Crystal	Symmetry	System	Method	Result	experimental value
B1 LiH	-	+0.8% strain applied along the [111] axis	DFT-PBEsol	total (electronic + ionic) dielectric constant 14	unstrained LiH (Fm-3m): static permittivity 12.9 (298 K, 7Li isotope)
trigonal ordered Sn0.25Ge0.25Si0.5O2	P3m1	-	rigid-ion Morse (force field)	mean atomic volume 21 Å³/atom	-
rhombohedral C	R-3m	-0.5% strain applied along the [11-20] axis	GFN1-xTB (tight binding)	mean atomic volume 9 Å³/atom	unstrained C (Fd-3m): volume 5.67 Å³/atom (diffraction)
CsGaF4	I-4m2	-	PET-MAD-S 1.6 (machine-learned potential)	Voigt–Reuss–Hill shear modulus 8.38 GPa; isotropic Young's modulus in the Voigt–Reuss–Hill (VRH) scheme 21.99 GPa; C11 36.10 GPa; C12 10.04 GPa; C13 14.95 GPa; C33 25.03 GPa	-